Ti2C, (100)-oriented film, about 10 Å thick, with Ta for the outermost Ti
functional: HSE06
vacuum work function: 3.48 eV

BaCu4As2 [No. 166]
functional: PBEsol
volume per atom: 17.3 Å^3/atom
observed: volume = 18.09 Å³/atom (diffraction)

InSiTe3 [No. 162], point defect Co_In, 1 in 6
functional: r2SCAN+rVV10
theoretical maximum bandgap in the neighbourhood of the Fermi energy: 0.637 eV
theoretical ε(lowest unoccupied) − ε(highest occupied): 0.637 eV

VMo3 [No. 225], point defect Nb_V, 1 in 8
functional: rev-vdW-DF2
electronic DOS in a window of about ±0.4 eV centered on the Fermi energy: 0.571 states/eV per atom

TiCo2Se3 [No. 11], 2D sheet, 1 layer
functional: GAM
remark: doubtful: it includes the strain energy of another functional's geometry
ΔEf: -0.27 eV atom⁻¹

Cd6S2Se3Te [No. 157], neutral point defect Te_Se, 36-atom cell
functional: DSH
theoretical maximum bandgap in the neighbourhood of the Fermi energy: 2.209 eV
theoretical ε(lowest unoccupied) − ε(highest occupied): 2.209 eV

(010) In4GaAs3Sb2 surface [No. 8], 8.7 Å film
functional: r²SCAN
ionisation energy: 4.97 eV

Hg3Se2Te [No. 25], point defect In_Hg (site 4 of 4), 1 in 12
functional: mBEEF
remark: doubtful
ΔE_sub: -0.55 eV